Simulation summary

PET-OMat-S (machine-learned potential) predicts that Co3 Cu1 Pt3 (Cm) has a formation energy per atom of -0.04 eV per atom.
WC gives rock-salt CsCl (Fm-3m) a volume per atom of 41.2 Å³ per atom. In the lab, CsCl (Fm-3m) shows a volume of 43.24 Å³/atom (diffraction).
PET-OMAD-S+D3(BJ) (machine-learned potential) gives Al2 Cl2 S1 Se1 (Pm) (uniaxial [010] strain of +1.2%) a volume per atom of 23.4 Å³ per atom.
MACE-MPA-0 (machine-learned potential) predicts that B13O2 (R-3m) (remark: doubtful: it relaxed to a cell whose proportions differ from the given one's by over 8%) has a lowest optical phonon frequency at Γ (imaginary shown as negative) of -436.7 cm-1.
r²SCAN predicts that Al1 Co1 Mn1 Ta1 (F-43m) (+2.4% biaxial strain parallel to (110)) has a ΔE vs. the undeformed cell of 20.25 meV per atom and an average in-plane stress (tensile positive) of 10.05 GPa.
mBEEF gives Ca1 Cr1 F6 (R-3m) (constrained to the SrCrF6 lattice) a net magnetic moment μ of 0.25 Bohr magnetons per atom.
r2SCAN+D3(BJ) gives F6 Hg1 Tc1 (C2/m) (remark: doubtful: two programs disagree under rev-vdW-DF2) a lattice parameter b of 7.790 Å and a unit-cell parameter c of 5.479 Å.
BEEF-vdW gives Hf2 Li1 N3 (P-3m1) a volume per atom of 11.6 Å³ per atom.
HSE06+D3 gives C8H4P2 (P21/c) a calculated E_gap of 2.76 eV.
r2SCAN+D3(BJ) predicts that MgHg2Zn2S5 (C2221) has a calculated E_gap of 1.15 eV.
rev-vdW-DF2 predicts that Cl5 N2 P1 (P1) (remark: doubtful) has an effective mass of electrons of 2.87 m0.
SOGGA11-X predicts that In2 Os1 (Fddd) has a calculated lowest direct band-gap energy E_dir of 2.816 eV.
EAM (force field) gives Co3 Mo1 Ni3 Ta1 (Amm2) a lowest optical phonon frequency at Γ (imaginary shown as negative) of 55.50 cm-1.
LDA gives ZrSi2 (Cmcm) an electronic density of states near the Fermi level (within about 0.2 eV) of 0.261 states/eV per atom.
r²SCAN gives ordered Ru2Si1.5Ge1.5 (C222) a calculated E_gap of 0.41 eV.
PBEsol predicts that S1 Sn3 Te2 (Cm) has a formation energy per atom of -0.34 eV per atom.
GFN1-xTB (tight binding) gives B6 Ga1 N8 Y1 (Pmm2) (under 1 GPa pressure) (remark: doubtful: it relaxed to a cell whose proportions differ from the given one's by over 8%) a volume per atom of 8.9 Å³ per atom.
PET-MAD-S 1.6 (machine-learned potential) predicts that ordered Mg0.25Cd0.25Hg0.5Se (P-1) (-2.4% biaxial strain parallel to (010)) has a volume per atom of 26.4 Å³ per atom.
PET-OMat-S (machine-learned potential) gives Ge2 V1 (I4/mmm) a formation energy per atom of -0.11 eV per atom.
SevenNet-0 (machine-learned potential) gives Al1 Hf1 Ni1 Pd1 (F-43m) a volume per atom of 15.3 Å³ per atom.
r²SCAN gives Cs1 I3 Pb1 (P4/mbm) a calculated density of 4.835 g/cc, an average nearest-neighbor distance ⟨dNN⟩ of 3.357 Å, an a-axis lattice constant of 8.751 Å, a unit-cell parameter c of 6.465 Å and a minimum nearest-neighbour distance for Pb of 3.197 Å. In the lab, it shows a = 8.827, c = 6.299 Å (β, tetragonal perovskite, high-temperature phase).
PBEsol gives DyRuNi (Imma) (-3.6% biaxial strain in the (100) plane) an average in-plane stress (tensile positive) of -6.449 GPa.
MACE-MPA-0 (machine-learned potential) gives ScGe3 (Cmcm) (remark: without LO-TO splitting) a top zone-centre optical mode of 227 cm-1.
r²SCAN gives Be2 Hg2 Mg1 Se5 (I-4m2) a formation energy per atom of -0.69 eV per atom.